Calculated properties

Si2N (P42/mnm) / GGA-PBEsol / density of states within about 0.2 eV of the Fermi energy: 0.289 states/eV per atom
TiSiO4 (I-4m2, No. 119) / WC (remark: doubtful) / average electron effective mass: 1.03 m_e
antifluorite Na2Se (Fm-3m) / r²SCAN / calculated minimum direct energy gap: 2.682 eV
LaSc3As4 (Pm-3m) / GGA-PBEsol / compression modulus: 81 GPa
SrLa3Bi2 (Immm, No. 71) / r²SCAN / average distance from La to its 5 nearest neighbors: 3.446 Å
TaMo2Pt (P42/mmc, No. 131) / PET-MAD-S 1.6 (machine-learned potential) / formation enthalpy: -0.22 eV per atom
cubic CdTe, at a pressure of 1.5 GPa / GGA-PBEsol (remark: without LO-TO splitting) / top zone-centre optical mode: 150 1/cm; vs experiment: CdTe (F-43m) at ambient pressure: highest zone-centre phonon = 141 cm⁻¹ (Raman scattering)
InAlSb2 (P-4m2, No. 115) / vdW-DF-cx / calculated energy band gap: 0.43 eV
W2TaC3 (P-6m2, No. 187) / SevenNet-0 (machine-learned potential) / formation enthalpy: -0.12 eV per atom
hexagonal La2O2S / HSE06@PBE / calculated energy band gap: 4.43 eV
wurtzite BP (P63mc) / GGA-PBEsol / reciprocal of the direction-averaged inverse hole effective mass: 0.361 m_e / GH: 164.1 GPa / Young's modulus E in the Hill approximation: 372.2 GPa / C11: 413.1 GPa / C12: 62.97 GPa; vs experiment: BP (F-43m): shear modulus = 136 GPa, Young's modulus = 324 GPa
wurtzite ZnO (P63mc, No. 186) / PW91 / volume: 12.2 Å^3/atom; vs experiment: volume = 11.80 Å³/atom (diffraction)
LiNbO3-type LiOsO3 (R3c) / GGA-PBEsol / C33: 254.2 GPa / C44: 116.9 GPa / Poisson's ratio νH in the Hill approximation: 0.281 / longitudinal sound speed in the polycrystalline material: 5.881 km s⁻¹ / vt (polycrystal): 3.244 km s⁻¹ / elastic Debye temperature θD: 504.1 K
matlockite-type BaFCl (P4/nmm, No. 129) / r²SCAN / average electron effective mass: 0.55 m_e
PbF2 (Fm-3m, No. 225), at a pressure of 5 GPa / GGA-PBEsol / GH: 24.12 GPa / Young's modulus E in the Hill approximation: 66.97 GPa / C11: 133.9 GPa / C12: 82.81 GPa / C44: 23.20 GPa; vs experiment: PbF2 (cubic, Fm-3m) at ambient pressure: C12 = 47.2 GPa (single crystal, 300 K), C44 = 24.54 GPa (single crystal, 300 K); PbF2 (fluorite, Fm-3m) at ambient pressure: shear modulus = 22.97 GPa (300 K, Hill average of single-crystal elastic constants, ultrasonic pulse), C11 = 88.8 GPa (single crystal); PbF2 (β, Fm-3m) at ambient pressure: Young's modulus = 60.6 GPa
TlCl (Fm-3m, No. 225), at the lattice parameters of CsCl / GGA-PBEsol / average nearest-neighbor distance: 3.451 Å / average distance from the Tl site to its 6 nearest neighbors: 3.451 Å